DFT results

HSE06@PBE predicts that a (0001)-oriented alpha-quartz SiO2 surface (slab thickness = 7.3 Å) has an ionization potential of 9.87 eV. Experimentally, SiO2 (amorphous) has an ionisation energy of 9.4 eV.
DFT (PBE) gives a sheet of Sb2Se2Te (R3m) (2 layers) (remark: doubtful: it includes the strain energy of another functional's geometry) a cleavage energy of -0.01 J/m².
DFT (PBEsol) predicts that RuIrPtNiAl4 (Pmmm) has a B0 of 212 GPa.
hybrid DFT (HSE06) gives ZnSiN2 (R3m) a theoretical largest energy gap near the Fermi level of 1.841 eV and a theoretical E_gap (HOMO-LUMO) of 1.841 eV.
LDA (VWN) predicts that NbO2 (P63/mmc) has a theoretical E_gap of 0.00 eV. In the lab, NbO2 (I41/a) shows a band gap of 0.88 eV.
WC predicts that a (11-20)-oriented ordered Sn0.25Si0.75 surface (R3m) (H-passivated thin film, t = 4.0 Å) has an ionization potential of 5.00 eV.
DFT (PBE) predicts that a (11-20)-oriented In2GaAl2P5 surface (R3m) (slab thickness = 4.0 Å) has a theoretical E_gap of 2.06 eV.
HSEsol predicts that sulvanite-type Cu3TaSe4 (P-43m) has a theoretical largest energy gap near the Fermi level of 2.436 eV and a theoretical E_gap (HOMO-LUMO) of 2.436 eV. In experiments on it, the band gap is 2.35 eV.
DFT (PBEsol) gives In2Ga2BAlAs6 (Cm) an excess enthalpy over a mechanical mixture of Cm In2Ga3AlAs6 and Cm In2B3AlAs6 of 7.603 meV per atom.
MEAM (force field) predicts that Mn3Fe (Pm-3m) has a θD from elastic constants of 352.2 K.
PET-OMat-S (machine-learned potential) predicts that a (10-10)-oriented hexagonal CdSe surface (slab thickness = 7.5 Å) has an E_surf of 0.23 J/m².
DFT (r2SCAN) predicts that Hf3ZrSi4S4 (I4mm) (remark: doubtful: it includes the strain energy of another functional's geometry) has an E_f of -1.28 eV per atom.
DFT (r2SCAN) predicts that ordered ThAs0.5P0.5 (P4/mmm) has an average volume per atom of 23.4 A^3/atom.
rev-vdW-DF2 predicts that In3GaSbBi3 (Pmm2) has an E_f of 0.01 eV per atom.
DFT (PBEsol) predicts that a (11-20)-oriented ordered Mg0.5Zn0.5Se surface (R3m) (slab thickness = 6.1 Å) has a mean NN distance of 2.432 Å, a film thickness t from the outermost nuclear positions of 4.482 Å and a minimum nearest-neighbour distance of 2.371 Å.
HSE06@PBE gives Zr2SnGeSi2N8 (Pm) a theoretical E_gap of 3.15 eV.